Calculated properties

Nb-terminated Nb$_2$AlC (0001)–Tl (0001) interface / r2SCAN+rVV10 / interfacial work of separation 2.44 J m-2 / work of adhesion (limited to the metal's work of cohesion) 0.938 J m-2 / equilibrium wetting angle θ$_{eq}$ 0 degrees / separation between the metal and substrate slabs 2.51 Å
orthorhombic Pd$_3$Te$_2$ (010) on cubic La$_2$O$_3$ (110) / r2SCAN+rVV10 / shortest interatomic distance across the interface 2.14 Å / potential step due to the interface dipole 2.10 eV
cubic TbHg (100) on cubic Cu$_3$TaSe$_4$ (100) / r2SCAN+rVV10 / shortest interatomic distance across the interface 2.74 Å / potential step due to the interface dipole -1.33 eV
hexagonal ZnO (11$\bar{2}$0) deposited on orthorhombic InVO$_4$ (011) / r2SCAN+rVV10 with HSE06 band edges / valence band offset ΔE$_v$ (positive if lower in InVO$_4$) 1.13 eV / conduction band offset ΔE$_c$ (positive if lower in InVO$_4$) -1.00 eV
InSe (0001) [P6$_3$/mmc] on rhombohedral SrZrN$_2$ (10$\bar{1}$4) / r2SCAN+rVV10 / interfacial work of separation 0.453 J m-2 / shortest interatomic distance across the interface 3.17 Å / potential step due to the interface dipole 0.993 eV
(100)-oriented SnCu$_2$Te$_3$ surface (space group Imm2) / r2SCAN+rVV10 / work function 5.12 eV
TiO$_2$ (100) [P4$_2$/mnm] deposited on orthorhombic Si$_2$CN$_4$ (100) / r2SCAN+rVV10 with HSE06 band edges / valence band offset ΔE$_v$ (positive if lower in Si$_2$CN$_4$) -1.04 eV / conduction band offset ΔE$_c$ (positive if lower in Si$_2$CN$_4$) -3.43 eV
Fm-3m Au(111) on R-3 CaMgC2O6(21-34) / r2SCAN+rVV10 / shortest interatomic distance across the interface 2.33 Å / potential step due to the interface dipole 0.444 eV
Si$_{0.5}$Ge$_{0.5}$/Si heterostructure (substrate: Si(001)) / HSE06 with spin–orbit coupling / conduction band offset ΔE$_c$ (positive if lower in Si$_{0.5}$Ge$_{0.5}$) -0.180 eV / valence band offset ΔE$_v$ (positive if lower in Si) 0.522 eV / theoretical energy gap of Si$_{0.5}$Ge$_{0.5}$ 0.781 eV / theoretical energy gap of Si 1.12 eV; vs experiment: the interface of Si with Si0.5Ge0.5: conduction band offset 185 meV (Si0.5Ge0.5's edge is the higher, film, 298 K, strain-symmetrized superlattice, I-V transport), valence band offset 360 meV (Si0.5Ge0.5's edge is the higher, film, strained, on unstrained Si (y = 0), error 60 meV, in situ x-ray photoemission)
Pt$_2$PdSc$_4$ (space group R$\bar{3}$m), partner: sapphire(0001) / a learned potential, on a structure that it relaxed and DFT didn't / MLIP work of adhesion to sapphire(0001) (MLIP-relaxed, not DFT-relaxed) 3.23 J m-2
Ti$_3$Ge$_2$ (space group P4/mbm) / r²SCAN / theoretical energy band gap 0.00 eV
hexagonal MoN (11$\bar{2}$0) on rhombohedral MoS$_2$ (0001) / r2SCAN+rVV10 (remark: this method failed a lab check: work of separation) / interfacial work of separation 1.35 J m-2
C-type Dy$_2$O$_3$ (110) on orthorhombic GeAsSe (001) / r2SCAN+rVV10 / interfacial work of separation 0.421 J m-2 / shortest interatomic distance across the interface 2.81 Å / potential step due to the interface dipole -0.471 eV
1L-BiI$_3$/1L-phosphorene / r2SCAN+rVV10 with HSE06 band edges (remark: this method failed a lab check: barrier for holes) / valence band offset ΔE$_v$ (positive if lower in BiI$_3$) 1.40 eV
1L-PtO$_2$/1L-SnSe$_2$ / HSE06 with r2SCAN's spin-orbit shift / theoretical energy gap of SnSe$_2$ 1.45 eV / theoretical energy gap of PtO$_2$ 3.43 eV
In$_{0.375}$Ga$_{0.625}$As$_{0.8125}$Sb$_{0.1875}$/Al$_{0.1875}$Ga$_{0.8125}$As$_{0.5}$Sb$_{0.5}$ heterostructure (substrate: GaAs$_{0.625}$Sb$_{0.375}$(110)) / HSE06 with spin–orbit coupling / conduction band offset ΔE$_c$ (positive if lower in In$_{0.375}$Ga$_{0.625}$As$_{0.8125}$Sb$_{0.1875}$) 0.535 eV / valence band offset ΔE$_v$ (positive if lower in Al$_{0.1875}$Ga$_{0.8125}$As$_{0.5}$Sb$_{0.5}$) -0.0711 eV / theoretical energy gap of In$_{0.375}$Ga$_{0.625}$As$_{0.8125}$Sb$_{0.1875}$ 0.573 eV / theoretical energy gap of Al$_{0.1875}$Ga$_{0.8125}$As$_{0.5}$Sb$_{0.5}$ 1.04 eV
P6/mmm NdGa2(10-12) on Fm-3m TiN(100) / r2SCAN+rVV10 / interfacial work of separation 1.66 J m-2 / shortest interatomic distance across the interface 2.03 Å / work function difference (NdGa$_2$ minus TiN) 1.50 eV
Fd-3m Ge(110) on Pca21 HfO2(110) / r2SCAN+rVV10 / interfacial work of separation 1.15 J m-2 / shortest interatomic distance across the interface 1.84 Å / potential step due to the interface dipole 1.79 eV
fcc Pd (111) on monoclinic CaGa$_4$O$_7$ (100) / r2SCAN+rVV10 / shortest interatomic distance across the interface 2.06 Å / potential step due to the interface dipole -0.459 eV
1L-MoTeSe/1L-Bi$_2$Te$_3$ / r2SCAN+rVV10 with HSE06 band edges (remark: this method failed a lab check: barrier for holes) / valence band offset ΔE$_v$ (positive if lower in MoTeSe) 0.146 eV
bcc Mo (100) on cubic Ar (111), lattice match 4 / r2SCAN+rVV10 (remark: this method failed a lab check: work of separation) / interfacial work of separation 0.175 J m-2
face-centered cubic Ag (111)/cubic GaP (111)B interface / r2SCAN+rVV10 with HSE06 band edges (remark: this method failed a lab check: a barrier's change between two metals on one substrate) / barrier height Φ$_{Bn}$ 1.44 eV / barrier height Φ$_{Bp}$ 0.768 eV; vs experiment: Ag on GaP: Schottky barrier for electrons 1.2 eV (300 K, n-type; average where reported values spread)
monoclinic TaON (111) on rhombohedral NaHoS$_2$ (10$\bar{1}$4) / r2SCAN+rVV10 / interfacial work of separation 0.835 J m-2 / shortest interatomic distance across the interface 2.22 Å / potential step due to the interface dipole 0.383 eV
Al$_{0.9375}$Ga$_{0.0625}$N/Al$_{0.8125}$Ga$_{0.1875}$N heterostructure (substrate: AlN(10$\bar{1}$0)) / HSE06 with spin–orbit coupling / conduction band offset ΔE$_c$ (positive if lower in Al$_{0.9375}$Ga$_{0.0625}$N) -0.217 eV / theoretical energy gap of Al$_{0.9375}$Ga$_{0.0625}$N 5.46 eV / theoretical energy gap of Al$_{0.8125}$Ga$_{0.1875}$N 5.14 eV
cubic PtP$_2$ (100) on tetragonal PbTiO$_3$ (100) / r2SCAN+rVV10 / interfacial work of separation 1.12 J m-2 / shortest interatomic distance across the interface 1.62 Å / potential step due to the interface dipole 1.70 eV
hexagonal Tb (10$\bar{1}$1)/SiO$_2$ (001) [I$\bar{4}$2d] interface, lattice match 2 / r2SCAN+rVV10 with HSE06 band edges (remark: this method failed a lab check: a barrier's change between two metals on one substrate; 4f levels left out) / barrier height Φ$_{Bn}$ 1.88 eV / barrier height Φ$_{Bp}$ 5.95 eV
orthorhombic PdGe (101)/hexagonal LaSeF (0001) interface / r2SCAN+rVV10 with HSE06 band edges (remark: this method failed a lab check: a barrier's change between two metals on one substrate) / barrier height Φ$_{Bn}$ 0.107 eV / barrier height Φ$_{Bp}$ 2.34 eV
tetragonal BiOCl (001) on orthorhombic InSbS$_3$ (001) / r2SCAN+rVV10 / interfacial work of separation 0.216 J m-2 / shortest interatomic distance across the interface 3.41 Å / potential step due to the interface dipole -0.0986 eV
F-43m TbNiSb(110) on Cc Cu2SiSe3(010) / r2SCAN+rVV10 / interfacial work of separation 1.49 J m-2 / shortest interatomic distance across the interface 2.15 Å / potential step due to the interface dipole -1.19 eV
orthorhombic Ba$_2$ZnSb$_2$ (110) deposited on trigonal SnSe$_2$ (0001) / r2SCAN+rVV10 with HSE06 band edges / valence band offset ΔE$_v$ (positive if lower in SnSe$_2$) 1.17 eV / conduction band offset ΔE$_c$ (positive if lower in SnSe$_2$) 0.514 eV
Nb$_4$B$_3$C$_2$ (space group Cmcm) / r²SCAN / volume 10.6 Å^3/atom; vs experiment: volume 10.55 Å³/atom (diffraction)
Fm-3m CaS(100) on P4/nmm LaOF(001), fit 2 / r2SCAN+rVV10 / interfacial work of separation 0.999 J m-2 / shortest interatomic distance across the interface 2.18 Å / potential step due to the interface dipole 0.154 eV